Computed values

Compound  Symmetry  Case  Theory  Result  lab value
Ga2GeMgSb4  I-4  -  DFT (r2SCAN)  bulk modulus 48 GPa  -
Li4PbTe3  R-3m  (10-11) surface  r²SCAN+rVV10  surface energy 0.41 J/m2  -
Au3NV2  P-3m1  (0001) surface plane  DFT (r2SCAN)  surface energy 0.94 J/m2  -
Cs2ZrTe3  Cmcm  (110) surface  DFT (r2SCAN)  surface energy 0.19 J/m2  -
LiO2Sb  P21/c  gap: G0W0  the Bethe-Salpeter equation (on r²SCAN's bands)  binding energy of the lowest singlet exciton by the Bethe-Salpeter equation 0.797 eV; height of the first bright exciton above the lowest singlet 0.000 meV; separation of the lowest singlet from the first that isn't dark 0.000 meV; total oscillator strength of the first bright exciton 3.12 per nm³; best-polarised oscillator strength of the first bright exciton 9.3 per nm³; height of the lowest singlet exciton above the lowest triplet 569.0 meV  -
zircon-type hafnium silicate  -  -  hybrid DFT (HSE06)  calculated least direct gap 7.63 eV; calculated band gap with spin-orbit coupling 7.24 eV  HfSiO4 (amorphous): band gap = 6.0 eV
HfMgN2  R-3m  temperature: 300, carriers: holes, doping: 19  phonons at Γ and the response to a field (r²SCAN+rVV10)  static permittivity, as AMSET was given it 41.2; polar phonon's effective energy 78 meV  -
La7Mg2N8  P63/mmc  -  DFT (r2SCAN)  magnetic moment 0.00 μB/atom  -
Re3Si4Te3  Im-3m  -  HSEsol, of the electrons alone, at long wavelengths  birefringence 0.000; refractive index 4.340  -
CaO8ThV2  I-4  -  r²SCAN+U  volume 12.6 Å³/atom  -
wolframite-type gallium tantalate  P2/c  -  DFT (r2SCAN)  density 8.22 g/cm³; energy above competing phases -15 meV/atom; cohesive energy 6.38 eV/atom  -
HfNNbO3  P21  (101) surface plane  DFT (r2SCAN)  surface energy 1.58 J/m2  -
AlB2-type scandium diboride  -  -  DFT (r2SCAN)  formation energy -0.91 eV/atom  formation enthalpy = -307 kJ/mol, or -1.061 eV/atom (AlB2 type, solution calorimetry)
AgCuP4  P-1  -  DFT (r2SCAN)  density 4.70 g/cm³; energy above competing phases 20 meV/atom; cohesive energy 3.49 eV/atom  -
Hf4CN3  Cmmm  (201) surface  DFT (r2SCAN)  work function 2.33 eV  -
calcite-type scandium borate  -  -  DFT (r2SCAN)  density 3.44 g/cm³; energy above competing phases -18 meV/atom; cohesive energy 7.02 eV/atom  density = 3.45 g/cm³ (calcite type)
ytterbium orthovanadate  I41/amd  -  DFT (r2SCAN)  formation energy -3.08 eV/atom  -
Cs2O5S2  P21/m  (001) surface plane  r²SCAN+rVV10  surface energy 0.18 J/m2  -
CdSi7Sr4  C2  -  linear response in r²SCAN  electron-phonon coupling λ 0.44  -
CdMgSe4Zn2  I-42m  -  Boltzmann equation in r²SCAN+rVV10  share of the lattice thermal conductivity that is tunnelling between modes in r2SCAN with dispersion forces at 300 K 2.00 %; ratio of the best direction's lattice thermal conductivity to the worst's at 300 K by the Boltzmann equation in r2SCAN 1.11; lattice thermal conductivity in its worst direction at 300 K by the Boltzmann equation in r2SCAN 6.58 W/(m K); mean width of the phonons, as a share of their frequency, in r2SCAN with dispersion forces at 300 K 1.1 %; mean lattice thermal conductivity at 300 K by the Boltzmann equation in r2SCAN 7.07 W/(m K)  -
OsRu3Si4  R-3m  (01-15) surface plane  DFT (r2SCAN)  surface energy 2.00 J/m2  -
BaMoO3  P4/mmm  -  r²SCAN+U  volume 13.6 Å³/atom  -
Ir2O6Te  P42/mnm  -  DFT (r2SCAN)  density 9.78 g/cm³; energy above competing phases 136 meV/atom; cohesive energy 4.58 eV/atom; states at Fermi level 0.36 per eV per atom  -
InS2Y  R-3m  -  DFT (r2SCAN)  electronic permittivity by r2SCAN 7.65  -
Cs2CuRbSiTe4  Cm  -  DFT (r2SCAN)  magnetic moment 0.00 μB/atom  -
Bi2Ti2O7  I-42d  gap: HSE06, wavelength: 589, thickness: 500  r²SCAN with spin-orbit coupling, by independent particles and with the shift to HSE06's gap, at 589 nm  refractive index at 589 nm, if that lies below the direct gap with spin-orbit coupling 2.68; birefringence at 589 nm, if that lies below the direct gap with spin-orbit coupling 0.044  -
Cu3H3Pd4  I4mm  -  r²SCAN+rVV10  volume 10.1 Å³/atom  -
half-Heusler MgPtSn  -  -  DFT (PBEsol)  bulk modulus 102 GPa  -
gallium selenide  Pnnm  -  r²SCANh  calculated least direct gap 2.37 eV; calculated band gap with spin-orbit coupling 2.00 eV; density 4.71 g/cm³; energy above competing phases 98 meV/atom  GaSe (hexagonal): band gap = 2.03 eV (298 K), density = 5.03 g/cm³ (300 K); GaSe (ε, P-6m2): smallest direct gap = 2.03 eV (single crystal, 300 K, from excitonic lineshape fit to absorption edge, E perpendicular to c, optical absorption)
Al2Nb2O7  C2/m  -  hybrid DFT (HSE06)  calculated least direct gap 0.72 eV; calculated band gap with spin-orbit coupling 0.61 eV; density 4.72 g/cm³; energy above competing phases 101 meV/atom  -
La2Cu2O5  P-1  -  r²SCAN+U  volume 13.0 Å³/atom  La2Cu2O5 (Pbam): volume = 12.53 Å³/atom (diffraction)
SiB6  R-3m  -  DFT (r2SCAN)  density 2.38 g/cm³; energy above competing phases 72 meV/atom; cohesive energy 5.93 eV/atom; states at Fermi level 0.22 per eV per atom  SiB6 (Pnnm): density = 2.43 g/cm³ (ceramic, sintered)